* Fe2CoAl in Immm, (112) surface: r2SCAN work function 4.74 eV
* SeTl2 in No. 157: HSE06+D3 magnetic moment 0.00 μB per atom
* Nb2Ta2Ti in No. 166: r2SCAN shear modulus 48 GPa, Young's modulus 131 GPa
* MgTe5Zn4 in No. 82: r2SCAN+rVV10 density 5.27 g/cm³, energy above competing phases 10 meV/atom, cohesive energy 2.73 eV/atom
* CsHfNaTe3 in No. 15: r2SCAN electronic permittivity by r2SCAN 5.55
* B2S4Sr in No. 14: r2SCAN volume 19.0 Å³ per atom; vs expt.: volume 18.67 Å³/atom (diffraction)
* BLi3N2 in No. 136: G0W0 from r2SCAN, before the exciton computed band gap by G0W0, before the exciton 5.68 eV
* Sr2Cu2In in Immm: r2SCAN computed band gap 0.00 eV
* Pd2Tl in No. 62: r2SCAN volume 17.4 Å³ per atom
* Cu4P2Y in No. 15, ISPIN = 1: r2SCAN computed band gap 0.00 eV
* Ca3Mo2O7 in No. 36: r2SCAN magnetic moment 0.00 μB per atom
* Hg3O8V2 in No. 64: HSE06 highest vibration at Γ, without the longitudinal shift, in HSE06 936 cm⁻¹, scattering efficiency of the strongest Raman line above 50 cm⁻¹ in HSE06 199.9 10⁻⁹ per cm and steradian, scattering efficiency of all the Raman lines above 50 cm⁻¹, longitudinal ones aside, in HSE06 928.2 10⁻⁹ per cm and steradian, share of the strongest Raman line in the spectrum's area, in HSE06 22 %
* Cd4Se3S in Pmn21, (210) surface: r2SCAN+rVV10 surface energy 0.45 J/m²
* Na2Sc(CO3)(PO4) in P21/m: an optimally tuned hybrid computed band gap 9.14 eV
* Bi4STe5 in No. 8: HSE06+D3 formation energy -0.26 eV per atom
* MgN6Na4Si2Sr2 in No. 12: r2SCAN volume 13.7 Å³ per atom